Computed values

formula  symmetry  system  lab value  method  result
Cu2NiSiO4  P2/m  -0.8% uniaxial strain along [001]  -  DFT-HSE06  a 5.111 Å; b-axis lattice constant 2.818 Å; c-axis length 5.861 Å; calculated density 5.741 g/cm³; mean nearest-neighbour distance 1.829 Å; shortest Cu–neighbor distance in the first coordination shell 1.849 Å
ScPtCo2  P4/mmm  under 10 GPa  -  DFT-r2SCAN  a 3.661 Å; c-axis length 3.991 Å; calculated density 11.11 g/cm³; mean nearest-neighbour distance 2.589 Å; average distance from the Co site to its 12 nearest neighbors 2.668 Å
HfZrCo2Zn  Imm2  -  -  DFT-r2SCAN  a 4.041 Å; b-axis lattice constant 5.178 Å; c-axis length 7.364 Å; calculated density 9.762 g/cm³; mean nearest-neighbour distance 2.455 Å; shortest Hf–neighbor distance in the first coordination shell 2.604 Å
Zn2SnTe2Se2  P2  under 2 GPa  -  DFT-r2SCAN  a 5.783 Å; b-axis lattice constant 5.730 Å; c-axis length 5.837 Å; calculated density 5.692 g/cm³; mean nearest-neighbour distance 2.517 Å; shortest Se–neighbor distance in the first coordination shell 2.456 Å
Li4CuNBrCl  Imm2  +0.5% biaxial strain in the (010) plane  -  DFT-r2SCAN  a 3.666 Å; b-axis lattice constant 6.099 Å; c-axis length 11.80 Å; calculated density 2.777 g/cm³; mean nearest-neighbour distance 2.101 Å; shortest Li–neighbor distance in the first coordination shell 1.977 Å
FrCsTiCl6  F-43m  -  -  DFT-r2SCAN  a 10.43 Å; calculated density 3.607 g/cm³; mean nearest-neighbour distance 2.654 Å
Mg3BN3  P63/m  under 12 GPa  Mg3BN3 (tetragonal, high-pressure phase): density 2.75 g/cm³  DFT-r2SCAN  a 5.909 Å; c-axis length 4.328 Å; calculated density 3.192 g/cm³; mean nearest-neighbour distance 1.714 Å; shortest N–neighbor distance in the first coordination shell 1.485 Å; distance from N to its farthest first-shell neighbor 1.485 Å
La2IrTe  R-3m  -  -  DFT-PBEsol  a 4.240 Å; c-axis length 22.41 Å; calculated density 8.533 g/cm³; mean nearest-neighbour distance 2.997 Å
Cd3ZnTe3S  Pmm2  -1% uniaxial strain along [001]  -  DFT-HSE06  a 4.426 Å; b-axis lattice constant 9.030 Å; c-axis length 6.173 Å; calculated density 5.502 g/cm³; mean nearest-neighbour distance 2.631 Å; shortest S–neighbor distance in the first coordination shell 2.503 Å
YSc2InN  P4/mmm  uniaxial strain ε = -0.75% along [110]  -  DFT-r2SCAN  a 4.488 Å; c-axis length 4.756 Å; calculated density 5.333 g/cm³; mean nearest-neighbour distance 2.454 Å; shortest N–neighbor distance in the first coordination shell 2.244 Å; distance from N to its farthest first-shell neighbor 2.378 Å
BaPbBO3Br  P3  (0001)-plane biaxial strain: -2.4%  -  DFT-r2SCAN  a 4.994 Å; c-axis length 7.353 Å; calculated density 5.053 g/cm³; mean nearest-neighbour distance 1.955 Å; shortest Ba–neighbor distance in the first coordination shell 2.557 Å; distance from Ba to its farthest first-shell neighbor 2.557 Å
Ca4Si2Se7S  Pm  -0.8% biaxial strain in the (100) plane  -  DFT-r2SCAN  a 6.221 Å; b-axis lattice constant 9.836 Å; c-axis length 6.187 Å; calculated density 3.749 g/cm³; mean nearest-neighbour distance 2.412 Å; shortest Se–neighbor distance in the first coordination shell 2.262 Å
B4PAs2Sb  Pmm2  (100)-plane biaxial strain: +0.5%  -  DFT-r2SCAN  a 3.412 Å; b-axis lattice constant 3.436 Å; c-axis length 9.771 Å; calculated density 5.014 g/cm³; mean nearest-neighbour distance 2.076 Å; shortest P–neighbor distance in the first coordination shell 2.023 Å
GaPOS3  P1  uniaxial strain ε = +1.2% along [001]  -  DFT-r2SCAN  a 5.282 Å; b-axis lattice constant 5.626 Å; c-axis length 5.747 Å; calculated density 2.772 g/cm³; mean nearest-neighbour distance 1.856 Å; shortest S–neighbor distance in the first coordination shell 2.043 Å
LiCa2NTe  P4/mmm  -  -  DFT-r2SCAN  a 4.888 Å; c-axis length 4.269 Å; calculated density 3.724 g/cm³; mean nearest-neighbour distance 2.480 Å
Mg2HfO4  Fd-3m  under 16 GPa  -  DFT-r2SCAN  a 8.349 Å; calculated density 6.645 g/cm³; mean nearest-neighbour distance 1.952 Å; shortest O–neighbor distance in the first coordination shell 1.924 Å; distance from O to its farthest first-shell neighbor 2.022 Å; relative volume change -7.939 %
AgGaSTe  Cc  -  -  DFT-PBEsol  a 8.427 Å; b-axis lattice constant 8.441 Å; c-axis length 6.903 Å; calculated density 5.594 g/cm³; mean nearest-neighbour distance 2.432 Å; interaxial angle β in the conventional cell 125.4 °
β-V2O5  -  (001)-plane biaxial strain: +2.4%  V2O5 (beta, monoclinic high-pressure polymorph, P21/m): a = 7.114 Å (powder, crystal structure data from earlier work, on the paper's own axes); unstrained V2O5 (Pmmn): density 3.357 g/cm³  r2SCAN+D3(BJ)  a 6.418 Å; b-axis lattice constant 3.620 Å; c-axis length 6.908 Å; calculated density 3.765 g/cm³; mean nearest-neighbour distance 1.700 Å; distance from O to its farthest first-shell neighbor 1.902 Å
ZrVBr6  P-31m  at 4.5 GPa  -  r2SCAN+D3(BJ)  a 6.180 Å; c-axis length 6.128 Å; calculated density 5.093 g/cm³; mean nearest-neighbour distance 2.571 Å; shortest Zr–neighbor distance in the first coordination shell 2.607 Å; distance from Zr to its farthest first-shell neighbor 2.607 Å
Fe3CoNi2  Pmmm  -  -  DFT-PBEsol  a 2.470 Å; b-axis lattice constant 3.509 Å; c-axis length 7.455 Å; calculated density 8.837 g/cm³; mean nearest-neighbour distance 2.470 Å
WMoSn  I4/mmm  (001)-plane biaxial strain: -1%  -  DFT-r2SCAN  a 3.164 Å; c-axis length 22.11 Å; calculated density 11.95 g/cm³; mean nearest-neighbour distance 2.729 Å; shortest W–neighbor distance in the first coordination shell 2.666 Å; distance from W to its farthest first-shell neighbor 3.275 Å
PtN2O2  R-3m  under 3 GPa  -  r2SCAN+rVV10  a 3.118 Å; c-axis length 22.02 Å; calculated density 6.853 g/cm³; mean nearest-neighbour distance 1.651 Å
NaS  P-1  -  NaS (α, Na2O2 type, P-62m): density 2.01 g/cm³  DFT-HSE06  a 4.636 Å; b-axis lattice constant 4.869 Å; c-axis length 5.473 Å; calculated density 1.838 g/cm³; mean nearest-neighbour distance 2.453 Å
ScPd2AgGa2  P-3m1  -  -  DFT-r2SCAN  a 4.398 Å; c-axis length 5.857 Å; calculated density 8.547 g/cm³; mean nearest-neighbour distance 2.663 Å